DFT results

* Co3PtSi4 (R3), Ni substituting for Si (next to 6 Co, 1 Pt and 6 Si), 25% Ni: PBEsol density of states N(E) averaged over approximately E_F ± 0.4 eV 0.935 states/eV per atom, spin polarisation of the electronic states near the Fermi level -18.75 %, net magnetic moment of the simulation cell (spin only) 1.116 μB, maximum site-projected spin moment 0.317 μB
* cubic sodium selenoantimonate, (001) surface, 14.8 Å slab: PBE ionization potential 5.65 eV
* Hf2ZrS6 (R-3), sheet, 1 layer: HSE06@PBE computed bandgap energy 2.14 eV
* Mo₂Ta (Fmmm), (100) surface, 6.3 Å slab: PBEsol surface energy per unit area 3.68 J/m²
* Al₆As₃SbP₂ (Cm), (010) surface, 18.1 Å slab: MS2 computed bandgap energy 0.96 eV
* Pt4Se5S3, sheet: HSE06@PBE (remark: doubtful) electron affinity (EA) 4.18 eV
* VNb₄Ta₃C₂N₆ (Cm): r2SCAN+SOC density of states N(E) averaged over approximately E_F ± 0.4 eV 0.349 states/eV per atom
* Hf2Zr2N3 (R3m), (11-20) surface, 8.1 Å film: PBE work function 3.34 eV
* YScSi2O7 (C2), neutral O interstitial, 33-atom cell: HSE06 computed largest gap near E_F 5.681 eV, computed HOMO-LUMO energy gap ΔE_HL 5.681 eV
* Ti₃CN₂ (Immm), (001) surface, 9.0 Å slab: PBE work function 2.99 eV
* Al2CO (P-6m2), neutral Al vacancy (next to 3 C and 2 O), 32-atom cell, from the pure elements: WC (remark: doubtful: it includes the strain energy of another functional's geometry) ΔE_f 5.81 eV
* ordered SnSe₀.₅Te₀.₅ (R-3m), (11-20) surface, 6.5 Å slab: PBEsol work function 4.17 eV
* lithium thiogallate (Pna2₁): PET-OMAD-S (machine-learned potential) atomic volume 19.8 Å³ per atom; vs experiment: volume 19.90 Å³/atom (diffraction)
* NiO (R-3m): LAK maximum site-projected spin moment 1.583 μB; vs experiment: ordered moment 2 μB (rhombohedral, for Ni, neutron diffraction)
* HfSSe, neutral Va_{Se} in a sheet, cell size N_atoms = 36: SCAN work function 4.83 eV
* ordered InGa₀.₅Al₀.₅O₃ (R-3), (11-20) surface, 7.9 Å slab: HSE06@PBE computed smallest valence-to-conduction band gap at the same k-point 2.941 eV